First-principles data

We ran GGA-PBE on Pb2RuTaO6 [P4/mmm, no. 123] (remark: doubtful: it includes the strain energy of another functional's geometry) and found that its formation energy is -1.57 eV/atom. When HfZrGe2O8 [C2/m, no. 12] is calculated with r²SCAN, the formation energy is -2.52 eV/atom. When CuMnF6 [P42nm] is calculated with PBE+U, the formation energy is -2.23 eV/atom. We ran PET-MAD-S 1.6 (machine-learned potential) on GeAs2S2Te2 [Imm2, no. 44] and found that its formation energy is 0.06 eV/atom. We ran r²SCAN on NaSn2 [I4/mmm, no. 139] and found that its formation energy is -0.08 eV/atom. When NaSn2 (C2/m) is measured, the formation enthalpy is -62.75 kJ/mol (298 K, acid solution calorimetry). When NbHf3O8 [P2/m, no. 10] is calculated with GGA-PBE, the formation energy is -3.26 eV/atom. When FeCo2NiB2 [Cm, no. 8] is calculated with PET-OMat-S (machine-learned potential), the formation energy is -0.26 eV/atom. We ran GGA-PBE on InGaAsBi [P3m1, no. 156] and found that its formation energy is -0.02 eV/atom. When Mn2VMoO8 [C2/m] is calculated with PBE+U, the formation energy is -2.12 eV/atom. When SnWO5 [I4mm, no. 107] is calculated with GGA-PBE, the formation energy is -1.72 eV/atom. When MnCoS [F-43m] is calculated with revTPSS, the formation energy is -0.03 eV/atom. When Ga2NP [P3m1] is calculated with LDA, the formation energy is -0.41 eV/atom. When TiMoNi2Si4 [P2/m] is calculated with GGA-PBE, the formation energy is -0.40 eV/atom. We ran MACE-MPA-0 (machine-learned potential) on NaYZr2O6 [Amm2, no. 38] and found that its formation energy is -3.19 eV/atom. When berlinite-type boron phosphate is calculated with GGA-PBE, the formation energy is -2.28 eV/atom. When LiYZr2O6 [Amm2, no. 38] is calculated with SevenNet-0 (machine-learned potential), the formation energy is -3.05 eV/atom. We ran PET-MAD-S 1.6 (machine-learned potential) on SbTaC2 [P63mc, no. 186] (remark: doubtful: it relaxed to a cell whose proportions differ from the given one's by over 8%) and found that its formation energy is 0.56 eV/atom. We ran PET-OMat-S (machine-learned potential) on TaTiRu3Co3 [P4mm, no. 99] and found that its formation energy is -0.20 eV/atom. We ran GGA-PBE on ZrFe6Ga6 [Immm, no. 71] and found that its formation energy is -0.30 eV/atom. We ran GGA-PBE on CaZrPd4Bi2 [R-3m] (remark: doubtful: it includes the strain energy of another functional's geometry) and found that its formation energy is -0.57 eV/atom. We ran LDA on Cu5Pt3Ni2 [P2/m, no. 10] (remark: doubtful) and found that its formation energy is -0.04 eV/atom. We ran GGA-PBEsol on SnSrZr2O6 [P4/mmm, no. 123] and found that its formation energy is -2.89 eV/atom. When WTiSe2Te2 [P-6m2, no. 187] is calculated with vdW-DF-C09, the formation energy is -0.52 eV/atom. When CoPtPdNi [Pmmm, no. 47] is calculated with LDA (remark: doubtful: it includes the strain energy of another functional's geometry), the formation energy is 0.08 eV/atom.